Simulation summary

NiAs-type PtSn (space group P63/mmc) by PBE => volume 20.9 Å³/atom; vs measured: volume = 19.81 Å³/atom (diffraction)